Calculated properties

Zn₅CdS₂Se₄ (space group No. 1) was studied in MACE-MPA-0 (machine-learned potential), where its volume per atom equals 23 Å³ per atom.
When Bi2O2Se (I4/mmm) is measured, the volume is 18.49 Å³/atom (diffraction). Within mBEEF, Bi2O2Se (space group I4/mmm) is found to have a volume per atom of 19 Å³ per atom.
Ta5NbN6 (space group P-62m) was studied in HSE06, where its volume per atom equals 10 Å³ per atom.
PbSbNO₂ (space group No. 46) was studied in HSE06, where its volume per atom equals 13 Å³ per atom.
VRuCoSi₃ (space group No. 160) (-2% (0001) biaxial strain) was studied in r2SCAN, where its volume per atom equals 14 Å³ per atom.
Within r2SCAN+rVV10, BaAl₂ (space group No. 227) is found to have a volume per atom of 25 Å³ per atom.
GaAl₂As₂P (space group No. 8) was studied in SCAN, where its volume per atom equals 22 Å³ per atom.
Hf3ZrV4Ge4 (space group I4mm) was studied in vdW-DF2, where its volume per atom equals 18 Å³ per atom.
In experiments on unstrained CoSn2 (I4/mcm), the volume is 18.42 Å³/atom (diffraction). CoSn₂ (space group No. 225) (-1% (001) biaxial strain) was studied in MACE-MPA-0 (machine-learned potential), where its volume per atom equals 19 Å³ per atom.
ordered Ba₀.₇₅Sr₀.₂₅GaSi (space group No. 187) (ε_[0001] = -0.75%, uniaxial) was studied in MS-PBEl, where its volume per atom equals 26 Å³ per atom.
Within r2SCAN, Ga4SnSb2Te (space group I-42m) (at 8 GPa) is found to have a volume per atom of 26 Å³ per atom.
Within SG4, IrPtSn₄ (space group No. 123) (+0.8% (001) biaxial strain) is found to have a volume per atom of 22 Å³ per atom.
Within HSE06, ordered Mg₀.₅Zn₀.₅S (space group No. 166) is found to have a volume per atom of 23 Å³ per atom.
Within rVV10, SnCl₃Br (space group No. 31) (under 4.5 GPa) is found to have a volume per atom of 25 Å³ per atom.
La₂YScO₆ (space group No. 187) was studied in r2SCAN+D3(BJ), where its volume per atom equals 20 Å³ per atom.
LiAg₄F₅ (space group No. 87) was studied in HSE06 (remark: doubtful: this method may have relaxed the cell to another structure than the given one), where its volume per atom equals 14 Å³ per atom.
Within PBEsol, NbAl7 (space group P2/m) is found to have a volume per atom of 16 Å³ per atom.
Ni₂Ge (space group No. 194) (+2% (0001) biaxial strain) was studied in r2SCAN, where its volume per atom equals 12 Å³ per atom.
Within HSE06, MnAg₂SnTe₄ (space group No. 121) is found to have a volume per atom of 33 Å³ per atom.
MgLa₂N₂ (space group No. 139) was studied in optB86b-vdW, where its volume per atom equals 19 Å³ per atom.
TiRhAl5 (space group P4/mmm) was studied in LDA, where its volume per atom equals 16 Å³ per atom.
Zr₂O (space group No. 164) was studied in LDA, where its volume per atom equals 15 Å³ per atom.
Te2Se (space group P63mc) was studied in HSE06+D3, where its volume per atom equals 30 Å³ per atom.
Within MACE-MPA-0 (machine-learned potential), Zn6SSe2Te3 (space group Pm) is found to have a volume per atom of 26 Å³ per atom.
Within r2SCAN, Li₂LuBiTe₄ (space group No. 10) is found to have a volume per atom of 29 Å³ per atom.
Al₂BAs₃ (space group No. 119) was studied in PET-OMAD-S+D3(BJ) (machine-learned potential), where its volume per atom equals 19 Å³ per atom.
LaCdSi (space group No. 194) was studied in HSE06, where its volume per atom equals 25 Å³ per atom.
Within PBEsol, Li₃Ga (space group No. 225) (-1.2% (110) biaxial strain) is found to have a volume per atom of 15 Å³ per atom.
Within r2SCAN, ScSb2 (space group I4/mcm) is found to have a volume per atom of 25 Å³ per atom.
Experimentally, unstrained NbN (P63/mmc) has a volume of 10.55 Å³/atom (diffraction). anti-NiAs-type NbN (-0.5% (112̄0) biaxial strain) was studied in r2SCAN, where its volume per atom equals 11 Å³ per atom.
Within WC, CaRhP (space group No. 187) is found to have a volume per atom of 19 Å³ per atom.
Within r2SCAN, ScGe2InSeS4 (space group Cm) is found to have a volume per atom of 22 Å³ per atom.